DFT results

According to sX-LDA, CaIn2PbBr6 (R3) (-1.5% uniaxial strain along [0001]) has a calculated minimum direct energy gap of 3.366 eV.

At the evGW@r2SCAN level, C2HgN2S2 (P21/c) shows a calculated minimum direct energy gap of 5.483 eV.

According to HSE06, Ga2BP3 (P3m1) ((0001) in-plane biaxial strain of -0.75%) has a calculated minimum direct energy gap of 1.787 eV.

According to PBEsol, Li3SbSe3S (Cm) has a calculated minimum direct energy gap of 1.567 eV.

At the HSE06 level, YTeF (P63mc) shows a calculated minimum direct energy gap of 2.284 eV.

At the DSH level, Na6Ga2As3P (Cm) (on the lattice of Na6Al2As3P) shows a calculated minimum direct energy gap of 1.822 eV.

According to DD-RSH-CAM, MgLu2HfO6 (R3) has a calculated minimum direct energy gap of 7.864 eV.

At the HSE06 level, alpha-magnesium sesquicarbide ((001) in-plane biaxial strain of -2.4%) shows a calculated minimum direct energy gap of 3.873 eV, a total energy per atom referenced to zero strain of 9.377 meV atom⁻¹ and a mean in-plane stress (negative in compression) of -4.893 GPa.

At the HISS level, stannite CCdTS (I-42m) shows a calculated minimum direct energy gap of 1.813 eV. In experiments on Cu2CdSnS4 (I-42m), the band gap is 1.41 eV.

At the HSE06+D3(BJ) level, Zr3SSe5 (P3m1) (ε_biax = +2% in the (0001) plane, all other strains zero) shows a calculated minimum direct energy gap of 1.434 eV, a total energy per atom referenced to zero strain of 8.845 meV atom⁻¹ and a mean in-plane stress (negative in compression) of 2.912 GPa.

According to HSE06, cubic antiperovskite Sr3GeO (Pm-3m) (at the lattice parameters of Sr3SnO) has a calculated minimum direct energy gap of 0.366 eV.

At the DD-PBE0 level, ZnTiN2 (zinc titanium nitride) (I-42d) (+2.25% shear deformation between [001] and [100]) shows a calculated minimum direct energy gap of 3.549 eV.

According to HSE06, Sn2HfGeN4 (Cm) (under uniaxial strain of +1% in the [010] direction) has a calculated minimum direct energy gap of 2.295 eV.

According to HSE06, half-Heusler ZrPtSn has a calculated minimum direct energy gap of 2.181 eV.

According to PBEsol, K2SrSnS4 (I-42m) (ε_biax = -4.5% in the (001) plane, all other strains zero) has a calculated minimum direct energy gap of 2.370 eV.

According to HSE12, Al4GaPAs4 (R3m) has a calculated minimum direct energy gap of 2.585 eV and a hole effective mass m_h* harmonically averaged over directions of 0.249 m_e.

At the B3LYP+SOC level, Mg3Zn3GeO8 (C2/m) shows a calculated minimum direct energy gap of 4.338 eV.

According to GW (G0W0 from HSE06), SrCaAuAs (F-43m) has a calculated minimum direct energy gap of 0.813 eV.

At the HSE06+D3 level, HfS3 (hafnium trisulfide) (P21/m) (under uniaxial strain of +4.5% in the [010] direction) shows a calculated minimum direct energy gap of 2.160 eV, a total energy per atom referenced to zero strain of 18.29 meV atom⁻¹ and a uniaxial stress (+ tensile, − compressive) of 6.266 GPa. In the lab, HfS3 (monoclinic ZrSe3-type, P21/m) shows a smallest direct gap of 2.3 eV (nanostructure, UV-vis-NIR absorption).

At the r2SCANh+SOC level, Ra2LuBiO6 (C2/m) (at the lattice parameters of Ra2LaBiO6) shows a calculated minimum direct energy gap of 2.189 eV.

According to HSE06, SnSi6C7 (R3m) has a calculated minimum direct energy gap of 3.406 eV.

According to HSE06, Pb5SnS5Se (P3m1) has a calculated minimum direct energy gap of 0.693 eV.

At the LDA level, CsKS2 (Imm2) shows a calculated minimum direct energy gap of 1.720 eV.

At the HSE06 level, MgZnO2 (R-3m) shows a calculated minimum direct energy gap of 4.061 eV. Experimentally, MgZnO2 (alloy, P63mc) has a band gap of 4.5 eV (film).

At the HSE06 level, IrInS (Pmn21) shows a calculated minimum direct energy gap of 1.305 eV.

At the HSE06 level, MgHgO2 (R-3m) (under uniaxial strain of -1% in the [1-100] direction) shows a calculated minimum direct energy gap of 3.690 eV, a total energy per atom referenced to zero strain of 0.629 meV atom⁻¹ and a uniaxial stress (+ tensile, − compressive) of -1.319 GPa.

At the LDA level, wurtzite gallium(III) arsenide (P63mc) shows a calculated minimum direct energy gap of 0.458 eV. As measured, GaAs (F-43m) has a band gap of 1.43 eV (bulk).

At the HSE06 level, SnGe3Si6 (Imm2) ((100) in-plane biaxial strain of -3%) shows a calculated minimum direct energy gap of 0.154 eV, a total energy per atom referenced to zero strain of 24.85 meV atom⁻¹ and a mean in-plane stress (negative in compression) of -6.273 GPa.

At the rMS-RPBEl level, Mg2WO5 (Cmcm) shows a calculated minimum direct energy gap of 2.948 eV.

According to PBEsol, PbZn3Se2Te2 (Amm2) has a calculated minimum direct energy gap of 1.167 eV.

According to TPSSh, KLiTe (P-6m2) (on the lattice of KLiSe) has a calculated minimum direct energy gap of 3.258 eV.

According to PBEsol, HgO (mercury oxide) (I4/m) (at the lattice parameters of CdO) has a calculated minimum direct energy gap of 1.306 eV.